Simulation summary

alpha-CaAlF$_{5}$ by GGA-PBE => volume 13.6 Å³/atom; vs observed: volume 13.09 Å³/atom (diffraction)
LiSnN (P6$_{3}$mc) by vdW-DF-cx => energy of formation -0.26 eV/atom